{"compound": "Ag3Pt", "space_group": "Cmmm", "system": "at the lattice parameters of CoAg3", "method": "PBEsol", "density of states within about 0.2 eV of the Fermi level [states/eV per atom]": 0.321, "mean Fermi velocity [10⁵ m/s]": 9.671}
{"compound": "Sn3Ni3Sb", "space_group": "Cm", "method": "vdW-DF2", "density of states within about 0.2 eV of the Fermi level [states/eV per atom]": 0.620}
{"compound": "NiWMoAl", "space_group": "F-43m", "method": "PBE", "density of states within about 0.2 eV of the Fermi level [states/eV per atom]": 0.850, "mean Fermi velocity [10⁵ m/s]": 3.009, "shear modulus (Hill average) [GPa]": 46.63, "Young's modulus (Hill average) [GPa]": 130.1, "elastic constant C11 [GPa]": 235.8, "elastic constant C12 [GPa]": 190.8}
{"compound": "ordered Hf0.5Ti0.5C", "space_group": "Pmmn", "method": "SCAN", "density of states within about 0.2 eV of the Fermi level [states/eV per atom]": 0.130}
{"compound": "TiAs", "space_group": "Fm-3m", "method": "PBE", "density of states within about 0.2 eV of the Fermi level [states/eV per atom]": 0.791, "mean Fermi velocity [10⁵ m/s]": 4.319, "energy relative to the P63/mmc structure [meV/atom]": 99.94}
{"compound": "TaNbS4", "space_group": "P-6m2", "system": "+1.6% biaxial strain in the (0001) plane", "method": "rev-vdW-DF2", "density of states within about 0.2 eV of the Fermi level [states/eV per atom]": 0.866, "energy relative to the unstrained cell [meV/atom]": 8.146, "mean in-plane stress, positive in tension [GPa]": 4.015}
{"compound": "Ta3HfC4", "space_group": "Pm-3m", "method": "PBE", "density of states within about 0.2 eV of the Fermi level [states/eV per atom]": 0.278}
{"compound": "bcc Fe", "space_group": "Im-3m", "system": "+3% (001) biaxial strain, out-of-plane dimension fixed", "experiment": "unstrained Fe (Im-3m): ordered moment = 2.2 μB (for Fe, neutron scattering)", "method": "PBEsol", "density of states within about 0.2 eV of the Fermi level [states/eV per atom]": 1.033, "mean Fermi velocity [10⁵ m/s]": 3.651, "spin polarisation near the Fermi level [%]": 37.12, "largest spin moment on one atom [μB]": 2.306}
{"compound": "CuGeO2", "space_group": "Cmc21", "method": "PBE", "density of states within about 0.2 eV of the Fermi level [states/eV per atom]": 0.318}
{"compound": "Li2Mg4PtNi", "space_group": "R-3m", "method": "r2SCAN+rVV10", "density of states within about 0.2 eV of the Fermi level [states/eV per atom]": 0.398}
{"compound": "BiMn", "space_group": "P63/mmc", "experiment": "ordered moment = 3.9 μB (for Mn, at 5 K, by neutron diffraction, on a single crystal)", "method": "PBE", "density of states within about 0.2 eV of the Fermi level [states/eV per atom]": 0.485, "mean Fermi velocity [10⁵ m/s]": 5.123, "spin polarisation near the Fermi level [%]": -7.63, "largest spin moment on one atom [μB]": 3.689}
{"compound": "InMn3Ti3As", "space_group": "Amm2", "method": "PBEsol", "remark": "doubtful", "density of states within about 0.2 eV of the Fermi level [states/eV per atom]": 0.800, "spin polarisation near the Fermi level [%]": -20.54, "largest spin moment on one atom [μB]": 2.365}
{"compound": "ordered Hf0.5Ti0.5B", "space_group": "P21/m", "system": "+1% (001) biaxial strain, out-of-plane dimension fixed", "method": "SCAN", "density of states within about 0.2 eV of the Fermi level [states/eV per atom]": 0.479}
{"compound": "NbTiLaLiO6", "space_group": "F-43m", "method": "PBE", "density of states within about 0.2 eV of the Fermi level [states/eV per atom]": 0.211}
{"compound": "Ti", "space_group": "Im-3m", "method": "PBEsol", "density of states within about 0.2 eV of the Fermi level [states/eV per atom]": 2.143, "mean Fermi velocity [10⁵ m/s]": 3.125}
{"compound": "PtNiS2", "space_group": "P-3m1", "method": "PBEsol", "density of states within about 0.2 eV of the Fermi level [states/eV per atom]": 0.558, "mean Fermi velocity [10⁵ m/s]": 3.459}
{"compound": "Al2BiTiO6", "space_group": "R32", "method": "PBEsol", "density of states within about 0.2 eV of the Fermi level [states/eV per atom]": 0.342, "spin polarisation near the Fermi level [%]": 99.17, "largest spin moment on one atom [μB]": 0.934}
{"compound": "WTaTe8", "space_group": "P422", "system": "uniaxial [001] strain of -1.5%", "method": "PBE", "density of states within about 0.2 eV of the Fermi level [states/eV per atom]": 0.409, "energy relative to the unstrained cell [meV/atom]": 2.193, "uniaxial stress, positive in tension [GPa]": -1.371}
{"compound": "TaW2Mo3", "space_group": "Pm", "method": "LDA", "density of states within about 0.2 eV of the Fermi level [states/eV per atom]": 0.459}
{"compound": "TaW3Si5", "space_group": "Cm", "method": "rev-vdW-DF2", "density of states within about 0.2 eV of the Fermi level [states/eV per atom]": 0.380}
{"compound": "Pd3Ni3GeSi2", "space_group": "P-6", "system": "+1.6% biaxial strain in the (0001) plane", "method": "PBE", "density of states within about 0.2 eV of the Fermi level [states/eV per atom]": 0.240}
{"compound": "LaAuSSe", "space_group": "Amm2", "system": "pressure: 1 GPa", "method": "LAK", "density of states within about 0.2 eV of the Fermi level [states/eV per atom]": 0.190, "mean Fermi velocity [10⁵ m/s]": 9.552}
{"compound": "ZrSnTe4", "system": "sheet", "method": "r2SCAN", "density of states within about 0.2 eV of the Fermi level [states/eV per atom]": 0.255}
{"compound": "WTa2CN2", "space_group": "P3m1", "method": "WC", "density of states within about 0.2 eV of the Fermi level [states/eV per atom]": 0.113}